Q: What does r2SCAN meta-GGA give for Al2O7Sc2Zn in Pm?
A: The volume is 10.6 Å³ per atom.

Q: What does DFT (PBE) give for Rb4Au7Sn2 in R-3m?
A: The volume is 31.7 Å³ per atom.
As measured, it has a volume of 29.88 Å³/atom (diffraction).

Q: What does HSE06+D3 give for P2S5SeZn2 in P2_1/m?
A: The volume is 19.5 Å³ per atom.

Task: estimate the r2SCAN+rVV10 result for BaCsP7 in P2_1/m.
Answer: volume 29.8 Å³ per atom

Q: What does r2SCAN+rVV10 give for ordered Cs0.75Rb0.25H in Im-3m?
A: The volume is 25.6 Å³ per atom.

Task: estimate the r2SCAN meta-GGA result for double perovskite strontium yttrium tantalate.
Answer: volume 14.1 Å³ per atom
In the lab, it shows a volume of 14.04 Å³/atom (293 K, diffraction).

Q: What does r2SCAN meta-GGA give for BaBi2O6 in P-31m?
A: The volume is 17.5 Å³ per atom.

Q: What does r2SCAN meta-GGA give for InNi6Sb in P-6m2?
A: The volume is 12.5 Å³ per atom.

Q: What does r2SCAN meta-GGA give for CIn2O5 in Cm?
A: The volume is 11.3 Å³ per atom.

Task: estimate the r2SCAN+rVV10 result for TlInO2Cl2 in P2/c.
Answer: volume 20.1 Å³ per atom

Task: estimate the r2SCAN+rVV10 result for H6RuYb2 in Fm-3m.
Answer: volume 9.9 Å³ per atom

Task: estimate the r2SCAN meta-GGA result for rocksalt barium monoxide in Fm-3m.
Answer: volume 21.3 Å³ per atom